Calculated properties

r2SCAN+D3(BJ) run on C10H18Br2N4S2Sn (space group P-1, triclinic), at 3 GPa finished: longest C–X distance (X = first-shell neighbor) = 1.347 angstrom, relative change in volume ΔV/V0 = -14.55 %
PBEsol run on Ag4TiSc (space group P4/mmm, tetragonal) finished: theoretical band gap Eg = 0.00 eV
PBEsol run on CoLaGe (space group P4/nmm, tetragonal), biaxially strained by -1.5% in the (001) plane (remark: doubtful) finished: total energy per atom referenced to zero strain = 4.258 meV per atom
r2SCAN run on Au2NpGe2 (space group I4/mmm, tetragonal) (remark: not the ground state) finished: net magnetization = 0.81 Bohr magnetons per atom
r2SCAN run on BiNa2Cs (space group R3m, rhombohedral) finished: V/N = 45.2 Å³ per atom
PET-OMat-S (machine-learned potential) run on NiPd5Mn6 (space group Immm, orthorhombic) (remark: not the ground state) finished: GH = 37.08 GPa, modulus of elasticity (Hill average) = 100.6 GPa, Poisson's ratio (Voigt–Reuss–Hill average) = 0.357, speed of sound (longitudinal, polycrystalline) = 4.388 km/s, polycrystalline transverse sound velocity = 2.069 km/s, Debye temperature (elastic) = 283.0 K
TM run on ordered SnSe0.25S0.75Te (space group Cm, monoclinic) (remark: doubtful: it includes the strain energy of another functional's geometry) finished: heat of formation = -0.32 eV atom⁻¹
LDA run on Hf3VS4Te4 (space group P3m1, trigonal) finished: net magnetization = 0.07 Bohr magnetons per atom
r2SCAN run on BAl4P4As (space group I-4, tetragonal) finished: V/N = 18.8 Å³ per atom
M06-SX run on Al4Ru5Nb (space group P4/mmm, tetragonal), at 5 GPa finished: theoretical band gap Eg = 0.00 eV
OFR2 run on CuCaSb2 (space group P4/nmm, tetragonal) finished: theoretical band gap Eg = 0.00 eV
EAM (force field) run on Cu3Co3Fe2 (space group P-4m2, tetragonal), [110] axis strained uniaxially by +1% finished: total energy per atom referenced to zero strain = 0.436 meV per atom, uniaxial normal stress (compression negative) = 1.079 GPa
SevenNet-l3i5 (machine-learned potential) run on VCuO3 (space group Im-3, cubic), biaxially strained by -2% in the (001) plane finished: total energy per atom referenced to zero strain = 5.009 meV per atom, avg. in-plane stress (+ = tension) = -5.664 GPa
r2SCAN-L run on MoCrAs2 (space group Pmc2_1, orthorhombic), at 12 GPa finished: mean density of states in a window of roughly ±0.2 eV centred on EF = 0.728 states/eV per atom
EAM (force field) run on Au3Ni5 (space group Cmmm, orthorhombic) (remark: without LO-TO splitting) finished: highest phonon wavenumber at q = 0 (without LO–TO splitting) = 224 cm⁻¹
SevenNet-l3i5 (machine-learned potential) run on Sc8AsP5Se2 (space group Immm) finished: bulk elastic modulus = 95 GPa
Stillinger-Weber (force field) run on 4H-ZnSe, input structure: variant 2 in space group P63mc finished: V/N = 22.8 Å³ per atom [measured: ZnSe (F-43m): volume 22.55 Å³/atom (diffraction)]
r2SCAN run on RuNb5 (space group P4/mmm, tetragonal), biaxially strained by +1% in the (001) plane finished: a-axis length = 3.271 angstrom, c = 9.729 angstrom, volumetric mass density = 9.020 g/cm³, average nearest-neighbor distance = 2.814 angstrom, smallest first-neighbour distance of ruthenium = 2.789 angstrom, longest Ru–X distance (X = first-shell neighbor) = 2.789 angstrom
r2SCAN run on ZnNa2SiSe4 (space group I-4, tetragonal), at 2 GPa finished: single-crystal elastic constant C44 = 19.41 GPa
LDA run on Ni5AuPt4 (space group P4/mmm, tetragonal) (remark: doubtful) finished: lowest zone-center optical phonon frequency (negative if imaginary) = 47.67 cm⁻¹
N12 run on SrCa2MoN4 (space group Pmn21), at 8 GPa finished: hole conductivity effective mass (directional harmonic mean) = 1.834 m0
mBJ run on ordered In0.5AlGa0.5AsBi (space group Cm, monoclinic) finished: median photon energy of the optical transitions = 3.430 eV
HSE06 run on CuAu-ordered CuInS2 (space group P-4m2), -1% uniaxial strain along [110] finished: mean transverse normal strain = 0.384 %
r2SCAN+rVV10 run on SnCaCl4 (space group C2/m, monoclinic) finished: electron effective mass m* = 0.86 m0
OFR2 run on AuInSb (space group F-43m, cubic), fixed InNiSb cell finished: mean density of states in a window of roughly ±0.2 eV centred on EF = 0.516 states/eV per atom, average band velocity magnitude at EF = 7.820 10⁵ m/s
PBEsol run on WN (space group P6_3mc, hexagonal), P63mc before relaxation finished: mean density of states in a window of roughly ±0.4 eV centred on EF = 0.393 states/eV per atom
HSE06 run on Y2Ti6N (space group P-3m1, trigonal), at 4.5 GPa finished: mean density of states in a window of roughly ±0.2 eV centred on EF = 0.585 states/eV per atom
TASK run on MoS3 (space group P-42_1m, tetragonal) finished: reflectance at 589 nm = 60.36 %, optical constant n at 589 nm = 3.110, extinction coefficient κ (λ = 589 nm) = 3.806, optical constant n at 193 nm = 1.002, extinction coefficient κ (λ = 193 nm) = 1.276
r2SCAN run on ordered Mg0.25Cd0.25Hg0.5Se (space group P4mm, tetragonal) finished: heat of formation = -0.55 eV atom⁻¹
HSE06 run on Zn4Co5Ta (space group P4/mmm, tetragonal) (remark: doubtful: the cell isn't fully relaxed) finished: mean density of states in a window of roughly ±0.2 eV centred on EF = 0.257 states/eV per atom, DOS spin polarization near EF = 26.00 %, largest atomic spin magnetic moment = 2.123 Bohr magnetons
rVV10 run on C3H6N2S (space group P2_1/c, monoclinic), at 2 GPa (remark: without LO-TO splitting) finished: highest phonon wavenumber at q = 0 (without LO–TO splitting) = 3403 cm⁻¹
mBEEF run on VK2Br6 (space group Fm-3m, cubic), spin polarisation off finished: mean density of states in a window of roughly ±0.4 eV centred on EF = 0.843 states/eV per atom